Simulation summary

Q: What does PET-OMat-S (machine-learned potential) give for TaCo8 in I4/mmm?
A: The volume is 11.5 A^3/atom.

Q: What does DFT (PBEsol) give for LaB4C4 in P-6m2?
A: The volume is 12.8 A^3/atom.

Q: What does DFT (r2SCAN) give for Li2CdGeS4 in Pmn21?
A: The volume is 21.3 A^3/atom.
In experiments on it, the volume is 21.10 Å³/atom (296 K, diffraction).

Task: estimate the PET-OMAD-S (machine-learned potential) result for ZrTiAs in I4/mmm.
Answer: volume 17.2 A^3/atom

Q: What does SOGGA give for Sr3Au2Sn2Pb2 in Cm?
A: The volume is 28.4 A^3/atom.

Q: What does MACE-MPA-0 (machine-learned potential) give for Mn2Fe in C2/c?
A: The volume is 10.6 A^3/atom.

Task: estimate the PET-MAD-S 1.6 (machine-learned potential) result for K2TeIBr3 in Fmm2.
Answer: volume 38.1 A^3/atom

Q: What does PET-OMat-S (machine-learned potential) give for Nb4HgAlC2 in Amm2?
A: The volume is 15.5 A^3/atom.

Q: What does hybrid DFT (HSE06) give for Cu2AlInO4 in P2/m?
A: The volume is 11.8 A^3/atom.

Q: What does hybrid DFT (HSE06) give for YSc3Rh4Te4 in P-43m?
A: The volume is 21.0 A^3/atom.

Task: estimate the DFT (r2SCAN) result for TlCdCrCl6 in P312.
Answer: volume 28.7 A^3/atom

Task: estimate the AM05 result for CoNiAgAl3 in I4/mmm.
Answer: volume 12.9 A^3/atom

Task: estimate the DFT (LDA) result for quartz-type GeO2.
Answer: volume 12.9 A^3/atom
Experiment gives it a volume of 13.54 Å³/atom (298 K, diffraction).

Q: What does r2SCAN+D3(BJ) give for InBNP in Cm?
A: The volume is 15.6 A^3/atom.

Q: What does DFT (r2SCAN) give for Fe2Pd3Pt3 in Fmmm (remark: not the ground state)?
A: The volume is 14.5 A^3/atom.

Q: What does DFT (r2SCAN) give for Pb3Sc4O9 in R-3m?
A: The volume is 14.0 A^3/atom.

Q: What does hybrid DFT (HSE06) give for YSc2InC in P4/mmm?
A: The volume is 20.4 A^3/atom.

Task: estimate the DFT (PBEsol) result for AgZn2Ga in P4/mmm.
Answer: volume 15.4 A^3/atom

Q: What does rev-vdW-DF2 give for W2MoSeS3Te2 in Cm?
A: The volume is 20.8 A^3/atom.

Task: estimate the DFT (PBEsol) result for Ta4ReMo2Ir in Pmmm.
Answer: volume 16.1 A^3/atom

Q: What does r2SCAN+D3(BJ) give for Li2WO4-IV?
A: The volume is 10.1 A^3/atom.
Measurements on it find a volume of 10.36 Å³/atom (diffraction).

Q: What does MACE-MPA-0 (machine-learned potential) give for NaO in P42/mnm?
A: The volume is 15.2 A^3/atom.
In the lab, NaO (P-62m) shows a volume of 12.40 Å³/atom (diffraction).

Q: What does PET-OMAD-S (machine-learned potential) give for Ba8Pt3Pd2 in C2/m?
A: The volume is 38.9 A^3/atom.

Task: estimate the DFT (PBEsol) result for Cd2Mg3HgZn2S8 in C2.
Answer: volume 22.5 A^3/atom